First-principles data

Crystal, Symmetry, Case, lab value, Method, Remark, Result
AsNbO₄, P1̄, "sheet, 1 layer", -, DFT (LDA), -, ionization potential 6.60 eV
AuGaTe2, Ibam, "sheet, 1 layer", -, PBEsol+D3, -, electron effective mass 0.22 m₀
(100)-oriented BaMnFeP₂ surface, I4̄m2, 3.8 Å film, -, PBEsol+DMFT, -, largest local d moment surviving at long times in the paramagnet 3.593 μB; largest instantaneous d-shell moment m_inst 3.732 μB
TaMoN, Cm, "nitrogen-site carbon (CN), 1 in 12", -, BEEF-vdW, -, density of states within about 0.4 eV of the Fermi energy 0.591 states/eV per atom
Cd₄AtCl₇, P1, -, -, DFT (r2SCAN), -, bulk modulus B_0 6 GPa
GeSiN₂O, Cc, -, -, DFT (r2SCAN), -, median energy of optical excitations 10.60 eV
HfTiPt9In, I4/mmm, -, -, PET-OMAD-S (machine-learned potential), -, average volume per atom 15.5 Å³/atom
ordered MnClBr₀.₅I₀.₅, Cm, -, -, vdW-DF-cx, -, calculated widest DOS gap near the Fermi level E_F 1.047 eV; calculated gap between the highest occupied and lowest unoccupied levels 1.047 eV
IrRhAl4, C2/m, -, -, PBEsol+DMFT, -, largest local d moment surviving at long times in the paramagnet 0.021 μB; largest instantaneous d-shell moment m_inst 1.137 μB; mass enhancement m*/m 1.020
Si₈P₇N, Cm, -, -, vdW-DF2, doubtful: the cell and its end members may not have kept one structure, energy relative to the composition-weighted average of SiN and SiP in their Pnnm forms 75.16 meV per atom
(010)-oriented Ba₂AuCu surface, Amm2, 9.1 Å film, -, HISS, -, calculated band gap E_g 0.00 eV
Ca2GaBi4, I4/mmm, "neutral Ca-on-Bi antisite, 28-atom cell", -, v2-sregTM, -, density of states within about 0.4 eV of the Fermi energy 0.399 states/eV per atom
Sr₃Rh₂Zn, R3̄c, "neutral strontium self-interstitial (Srᵢ), 24-atom cell", -, HSEsol, "doubtful: the average over energy may be far from the value at the Fermi level itself, and can even change the other way", density of states within about 0.4 eV of the Fermi energy 0.387 states/eV per atom
(110)-oriented MgRhCuSn surface, F4̄3m, 4.4 Å film, -, DFT-PBEsol, doubtful, density of states within about 0.2 eV of the Fermi energy 0.586 states/eV per atom
(100)-oriented ordered In₀.₈Ga₀.₂N surface, Imm2, 5.2 Å film, -, DFT (LDA), -, ionization potential 5.35 eV
LiSO₃F, C2/m, -, "a = 8.54, b = 7.62, c = 4.98 Å (crystal structure determination, on the paper's own axes)", r2SCAN+rVV10, -, lattice parameter a 8.433 angstrom; unit-cell parameter b 7.460 angstrom; cell length c 4.649 angstrom; crystal density 2.409 g/cc; mean nearest-neighbor separation 1.538 angstrom; β (conventional cell) 92.40 deg
Ti5RhSb2, I4/mcm, "(101) surface, 6.9 Å film", -, hybrid DFT (HSE06), -, vacuum work function 3.77 eV
Li₄H₁₆AsP₃C₄O₁₂, P1, -, -, r2SCAN+rVV10, -, ΔH_f -1.27 eV atom⁻¹
BaAuIn2Ge, I4mm, -, -, DFT (LDA), -, ΔH_f -0.57 eV atom⁻¹
Rh₃Se₈, R3̄, "rhodium-site gallium (GaRh), 1 in 9", -, vdW-DF-cx, -, density of states within about 0.4 eV of the Fermi energy 0.351 states/eV per atom
corundum-type In₂O₃, -, "indium-site yttrium (YIn), 1 in 12", "undoped In2O3 (corundum type, R-3c): band gap = 3.0 eV (approximate)", TASK, -, calculated widest DOS gap near the Fermi level E_F 2.983 eV; calculated gap between the highest occupied and lowest unoccupied levels 2.983 eV
Hf5Ta2C7, P-1, "neutral C vacancy (next to 5 Hf and 1 Ta), 28-atom cell", -, r2SCAN+SOC, -, density of states within about 0.4 eV of the Fermi energy 0.211 states/eV per atom
Ag5In, R3m, "Zn substituting for In, 1 in 4", -, DFT-PBEsol, doubtful, density of states within about 0.4 eV of the Fermi energy 0.270 states/eV per atom
Zr6BSb2, P-62m, -, -, TM, -, density of states within about 0.4 eV of the Fermi energy 0.476 states/eV per atom